Computed values

SrCoS2O8 [C2/m]; HISS; largest spin moment on one atom: 2.732 μB
Hf₂ZrSe₄Te₂ [P3m1, #156]; r2SCAN+rVV10; density of states within about 0.2 eV of the Fermi level: 0.145 states/eV per atom; shear modulus (Hill average): 21.73 GPa; Young's modulus (Hill average): 52.90 GPa; elastic constant C11: 102.2 GPa; elastic constant C12: 20.35 GPa; elastic constant C13: 9.19 GPa
Li₃AgCl₄ [R3m, #160], +2% biaxial strain in the (0001) plane; r²SCAN; strain normal to the (0001) plane: -1.680 %
Ca₂Pd₂Zn [Immm, #71]; GGA-PBEsol; volume: 20.7 Å³ per atom
V₂Pb [I4/mmm, #139], on the lattice of Ta2Pb; GGA-PBEsol; lowest optical phonon at the zone centre (negative if imaginary): 97.11 cm⁻¹
rutile SnO₂ [P4₂/mnm, #136], -1% uniaxial strain along [001]; GGA-PBEsol (remark: without LO-TO splitting); top optical phonon: 735 cm⁻¹ [experiment: unstrained SnO2 (rutile, P42/mnm): highest zone-centre phonon 776 cm⁻¹ (B2g Raman)]
Rh5Ru [P4/mmm]; r²SCAN; resistivity from phonons at 300 K (in the basal plane): 7.040 μΩ cm; resistivity from phonons at 300 K (along c): 10.08 μΩ cm; electron-phonon coupling constant λ: 0.453; electrons' mean free path at 300 K: 5.943 nm
SiSn [P6₃mc, #186], -1% biaxial strain in the (0001) plane; GGA-PBEsol (remark: without LO-TO splitting); top optical phonon: 351 cm⁻¹
Hg₄STe₃ [R3m, #160]; GGA-PBEsol; shear modulus (Hill average): 13.60 GPa; Young's modulus (Hill average): 37.01 GPa; elastic constant C11: 66.76 GPa; elastic constant C12: 33.95 GPa; elastic constant C13: 30.98 GPa; elastic constant C33: 73.88 GPa
Na₂CdSnTe₄ [I4̄, #82]; MACE-MPA-0 (machine-learned potential); lowest optical phonon at the zone centre (negative if imaginary): 30.24 cm⁻¹
BaIn2 [P63/mmc]; HSEsol+SOC; theoretical band gap: 0.00 eV
Zr₅TiSn₂ [I4/mmm, #139]; r²SCAN; volume: 21.6 Å³ per atom
FeIr2Cd3 [P4/mmm]; r²SCAN (remark: not the ground state); density: 13.08 g/cm³; mean distance to the nearest neighbour: 2.762 Å; lattice constant a: 3.325 Å; lattice constant c: 8.928 Å; mean distance from the Cd site to its first shell of neighbours: 2.924 Å
ZrPt2SSe5 [P3m1], +0.75% uniaxial strain along [0001]; HSE06+D3(BJ); theoretical band gap: 0.00 eV
Ag2O3 [Fdd2], +3% uniaxial strain along [001]; vdW-DF2; energy relative to the unstrained cell: 1.261 meV/atom; uniaxial stress, positive in tension: 0.817 GPa
CrSi2 [P4/mmm]; r²SCAN (remark: not the ground state; without LO-TO splitting); top optical phonon: 497 cm⁻¹ [experiment: CrSi2 (P6422): highest zone-centre phonon 456 cm⁻¹ (single crystal, 295 K, circularly polarised Raman)]
Ga₅BAs₆ [Pmm2, #25]; PET-OMAD-S+D3(BJ) (machine-learned potential); mean lattice thermal conductivity at 300 K: 19.08 W/(m K); mean lattice thermal conductivity at 300 K with a single isotope of each element: 19.38 W/(m K)
Tl2CdSnTe3Se [Cm]; r²SCAN; mean distance from the Tl site to its 4 nearest neighbours: 3.103 Å
Hf₂SiO [P6₃/mmc, #194]; r²SCAN; volume: 14.5 Å³ per atom
Ca₂Al₄Se₃S₅ [P1, #1]; r²SCAN; theoretical band gap: 3.86 eV
BaMgH₂O₂At₂ [Cm, #8]; HSE; density: 5.173 g/cm³; mean distance to the nearest neighbour: 1.787 Å; lattice constant a: 13.96 Å; lattice constant b: 4.317 Å; lattice constant c: 6.876 Å; β of the conventional cell: 107.5 °
Ba₃SrAg₄Se₆ [Cm, #8]; HSE; theoretical smallest direct gap: 1.989 eV
CdTiN2 [R-3m]; MVS; theoretical smallest direct gap: 1.472 eV
TlCdSbCl₆ [P312, #149]; GGA-PBEsol; energy of formation: -1.02 eV per atom
Y3Zn [P4/mmm]; GGA-PBEsol; elastic Debye temperature: 268.0 K
VPb₂Br₆ [C2/m, #12], on the lattice of VPb2I6; rVV10; lowest optical phonon at the zone centre (negative if imaginary): 13.95 cm⁻¹
SrRhZn [Imma, #74]; GGA-PBEsol; lowest optical phonon at the zone centre (negative if imaginary): 82.06 cm⁻¹; electron-phonon coupling constant λ: 0.325; electrons' mean free path at 300 K: 6.114 nm
Rb₂InBi [Cmcm, #63], on the lattice of Rb2AuBi; MACE-MPA-0 (machine-learned potential) (remark: without LO-TO splitting); top optical phonon: 111 cm⁻¹
B₂Al₂P₃As [P3m1, #156]; HISS; theoretical band gap: 1.58 eV
GaPbIO₆ [P312, #149]; MACE-MPA-0 (machine-learned potential); lowest optical phonon at the zone centre (negative if imaginary): 75.83 cm⁻¹
LaCuSi [P6₃/mmc, #194]; GGA-PBEsol; density of states within about 0.2 eV of the Fermi level: 0.546 states/eV per atom
Na2Li2SnO4 [C2/m]; PBEsol+D3(BJ); volume: 11.6 Å³ per atom